compound; space group; system; theory; remark; result; observed
Zn₃Au₂CuPd₆; Cmmm; -; HSE06; -; volume 14.8 Å³/atom; -
TlIrRuHf; F4̄3m; -; r²SCAN+rVV10; -; formation energy -0.38 eV/atom; -
SnTi₃; Pm3̄n; -; r2SCAN; without LO-TO splitting; highest zone-center phonon 324 cm-1; -
calcium peroxide; Immm; P = 10 GPa; r2SCAN; without LO-TO splitting; highest zone-center phonon 943 cm-1; -
Ni₂ScLa; Amm2; -; HSE06; -; volume 19.5 Å³/atom; -
D019 Ti3Ga; P63/mmc; -; MACE-MPA-0 (machine-learned potential); -; volume 16.4 Å³/atom; volume = 16.54 Å³/atom (diffraction)
Bi₄Sn₂ZnHg; I4̄; -; LDA; -; "elastic constant C33 56.60 GPa; elastic constant C44 21.13 GPa; Poisson's ratio (Hill average) 0.333; longitudinal speed of sound in a polycrystal 2.807 km/s; transverse speed of sound in a polycrystal 1.404 km/s; elastic Debye temperature 144.0 K"; -
ZnAgAu₂; C2/m; -; BEEF-vdW; -; calculated band gap 0.00 eV; -
GaLu₃SiGe₃O₁₄; C2/m; -; WC; doubtful: it includes the strain energy of another functional's geometry; energy of mixing from Lu4SiGe3O14 and Ga4SiGe3O14 in the R-3m structure -6.083 meV/atom; -
InZnRh₂V₂; P4mm; -; PET-MAD-S 1.6 (machine-learned potential); -; "highest zone-centre vibration of the computed cell 317.6 cm⁻¹; energy of mixing from VRhZn and VRhIn in the P4/nmm structure 20.57 meV/atom"; -
SbAsO4; I41md; on the lattice of RuAsO4; PBEsol; -; "mean distance to the nearest neighbour 1.909 Å; mean distance from the Sb site to its 6 nearest neighbours 1.909 Å"; -
Hf₂S₃Se; Pm; biaxially strained by -1.5% in the (100) plane; rVV10; -; volume 23.0 Å³/atom; -
In₅N₂PSbAs; Cm; -; PET-MAD-S 1.6 (machine-learned potential); without LO-TO splitting; highest zone-center phonon 486 cm-1; -
CaB₂SiO₆; R3̄; -; MACE-MPA-0 (machine-learned potential); -; formation energy -2.85 eV/atom; -
PbIn₂ICl₅; P1; -; r2SCAN; -; volume 31.4 Å³/atom; -
SnGe₂SiO₈; Cmmm; -; SG4; -; volume 9.6 Å³/atom; -